Benchmark for C12H16FeN2O8 (P-1)

Volume: calculated: r²SCAN+rVV10 8.49 Å³/atom | lab: 9.07 Å³/atom (293 K, diffraction)